Computed values

crystal  symmetry  system  functional  average volume per atom [Å³/atom]  experimental value
hexagonal PrPtPdMg  No. 186  -  DFT-PBEsol  20  -
orthorhombic Gd4SnPTe2  No. 65  ordering with P2/m symmetry, 62% of pairs unlike  DFT-PBEsol  27  -
orthorhombic ZrSnTe4  No. 36  -  PET-OMat-S+D3(BJ) (machine-learned potential)  30  -
cubic AlTe (aluminium monotelluride)  No. 225  -  DFT-HSE06  25  -
orthorhombic Ag2Te3  No. 43  -  PET-OMAD-S (machine-learned potential)  29  -
hexagonal CsScS2  No. 194  at p = 1.5 GPa  r2SCAN+SOC  25  -
Ti4N3SO  Cm  -  DFT-PBEsol  11  -
monoclinic La3Ru2Zn4  No. 12  -  optB88-vdW  23  -
orthorhombic silicon(IV) sulfide  -  +1% [001] uniaxial strain  r2SCAN+D3(BJ)  24  unstrained SiS2 (Ibam): volume 24.96 Å³/atom (diffraction)
tetragonal ordered Ba2.5Sr0.5LaCd4  No. 139  -  DFT-HSE06  36  -
ThSi2-type yttrium disilicide  -  -  DFT (LDA)  18  YSi2 (P6/mmm): volume 17.53 Å³/atom (diffraction)
tetragonal Ti8AgPdZn2  No. 139  -  DFT-PBEsol  16  -